| Compound | Symmetry | observed | Method | Result |
|---|---|---|---|---|
| β-dimolybdenum nitride | - | a = 4.204 Å (β, tetragonal) | BLYP | lattice parameter a 4.311 Å; c 8.135 Å |
| lutetium manganite | P63cm | volume = 12.04 Å³/atom (diffraction) | B3LYP | mean atomic volume 12 A^3/atom |
| cadmium tetraphosphide | P21/c | - | r2SCAN-L | enthalpy of formation -0.1 eV/atom |
| hexagonal tungsten monocarbide | - | bulk modulus = 384 GPa (WC type) | r2SCAN+D3 | incompressibility 412 GPa |